Simulation summary

Calculations on monoclinic Sn3Se4 [P21/c] with r2SCAN+rVV10 yield a ρ of 6.003 g/cm^3, a mean nearest-neighbour distance of 2.703 Å, a lattice constant a of 7.165 Å, a unit-cell parameter b of 7.080 Å, a c lattice constant of 7.420 Å and a β (conventional cell) of 98.97 °.

Calculations on tetragonal NpRu2Si2 [I4/mmm] with PBEsol yield a ρ of 10.22 g/cm^3, a mean nearest-neighbour distance of 2.521 Å, a lattice constant a of 4.108 Å, a c lattice constant of 9.536 Å and an average distance from the Ru site to its 4 nearest neighbors of 2.364 Å. Measurements on it find a = 4.136, c = 9.545 Å (diffraction).